## Ba2Ga3Al4Ge (#115), (001) biaxial strain, ε = +4.5%
r²SCAN+SOC results
remark: doubtful
strain energy Es: 28.50 meV atom⁻¹

## KLaP (#44), pressure: 6 GPa
PBEsol results
electronic density of states near the Fermi level (within about 0.2 eV): 0.580 states/eV per atom

## Mn2FePtPd2 (P4mm)
r²SCAN+rVV10 results
remark: not the ground state
volume: 14.5 Å3/atom

## YAu2Cu3O6 (C2/m), on the lattice of YBi2Cu3O6
PBEsol results
electronic density of states near the Fermi level (within about 0.4 eV): 0.567 states/eV per atom

## AlGaS3 (R3m)
vdW-DF2 results
electron effective mass m*: 0.30 mₑ

## stannite Cu2ZnSiTe4 (#121), [110] axis strained uniaxially by +3%
PBEsol results
volume: 26.4 Å3/atom

## RbYbS2 (#194)
r2SCAN results
remark: 4f levels left out
hole effective mass mh* harmonically averaged over directions: 0.663 mₑ
Voigt–Reuss–Hill shear modulus: 30.81 GPa
VRH Young's modulus: 76.46 GPa
elastic constant C11: 94.09 GPa
elastic constant C12: 30.13 GPa

## CsMnC3N3 (#225)
PBEsol+SOC results
magnetic moment per atom: 0.12 μ_B/atom

## Na3PTe4 (#31)
r2SCAN results
hole effective mass mh* harmonically averaged over directions: 0.697 mₑ

## Pb3ZrTiRuO9 (Amm2), +2.4% biaxial strain in the (100) plane, other dimensions held
PBEsol+DMFT results
maximum dynamically screened moment of a d shell in the paramagnetic state: 1.555 μ_B
largest equal-time local magnetic moment of any d shell: 1.984 μ_B

## TlAlPo2 (#140), (001) biaxial strain, ε = +1.5%
HSE06 results
theoretical energy gap: 0.70 eV

## SrCaIrRh3 (R3m), +2% biaxial strain in the (11-20) plane
r2SCAN results
volume: 18.8 Å3/atom

## BaLa5Se8 (#82), using the BaLa5S8 cell parameters
SevenNet-0 (machine-learned potential) results
Voigt–Reuss–Hill shear modulus: 32.21 GPa
VRH Young's modulus: 87.41 GPa
elastic constant C11: 159.6 GPa
elastic constant C12: 68.85 GPa
elastic constant C13: 70.92 GPa
elastic constant C33: 175.3 GPa

## SnPtNi6 (P4/mmm)
SOGGA results
R(589 nm): 68.06 %
n at 589 nm: 2.164
imaginary part of the refractive index at 589 nm: 4.134
n at 193 nm: 1.423
imaginary part of the refractive index at 193 nm: 1.978

## KCoO2 (#194)
mBEEF results
volume: 11.2 Å3/atom
experiment: KCoO2 (P4/nmm): volume = 14.36 Å³/atom (diffraction)

## Ga4Se3S (#6)
DD-r²SCANH results
theoretical energy gap: 2.50 eV

## NiPt3Si8 (#221), (110) biaxial strain, ε = +1.2%
PBEsol results
remark: doubtful: two programs disagree under PBEsol
n at 193 nm: 1.940

## Ta3Pd2PtIn3 (P-62m)
r2SCAN results
E_form: -0.15 eV/atom

## Sr3Cu2Fe2O5S2 (#139), under biaxial strain of +2% in the (001) plane, other dimensions fixed
PBEsol results
magnetic moment per atom: 0.54 μ_B/atom

## Zr4GeCdC2 (#187)
r2SCAN results
E_form: -0.80 eV/atom

## CrPd8 (#139), ferromagnetic (110) planes stacked antiferromagnetically
PBEsol results
magnetic moment per atom: 0.00 μ_B/atom

## Ir2Co2PtAl5 (#12)
PBEsol results
volume: 12.9 Å3/atom

## Ag2BiSbS2Cl4 (#38)
PET-MAD-S 1.6+D3(BJ) (machine-learned potential) results
volume: 23.6 Å3/atom

## Al2BN2Sb (#156)
r²SCAN+rVV10 results
electronic density of states near the Fermi level (within about 0.4 eV): 0.110 states/eV per atom

## Ba5Mg (#123)
r²SCAN+SOC results
electronic density of states near the Fermi level (within about 0.2 eV): 1.562 states/eV per atom
total-energy difference E − E_C2/m: -10.91 meV atom⁻¹

## MnIn12 (#204), pressure: 1 GPa
vdW-DF-cx results
electronic density of states near the Fermi level (within about 0.4 eV): 0.514 states/eV per atom
spin polarization near the Fermi level: -18.96 %
maximum local spin moment: 3.645 μ_B

## Cu2SnSTe2 (#156)
MACE-MPA-0 (machine-learned potential) results
E_form: -0.10 eV/atom

## CaMgCo4 (#216), [001] axis strained uniaxially by -0.75%
PET-OMat-S (machine-learned potential) results
volume: 14.5 Å3/atom

## GeH3Cl (#36)
LDA results
electron effective mass m*: 0.55 mₑ

## CrFe2Rh (I4/mmm)
WC results
remark: doubtful
electronic density of states near the Fermi level (within about 0.2 eV): 1.273 states/eV per atom
mean Fermi velocity ⟨vF⟩: 2.627 10⁵ m/s
spin polarization near the Fermi level: 1.59 %
maximum local spin moment: 1.980 μ_B

## C4H6O2S2 (#2), pressure: 6 GPa
HSE06+D3 results
volume: 8.5 Å3/atom
experiment: C4H6O2S2 (P-1) at ambient pressure: volume = 10.92 Å³/atom (153 K, diffraction)

## Zr6Ge2N (#162)
SevenNet-0 (machine-learned potential) results
minimum optical phonon frequency ω_min at the Γ point (imaginary modes negative): -69.21 cm⁻¹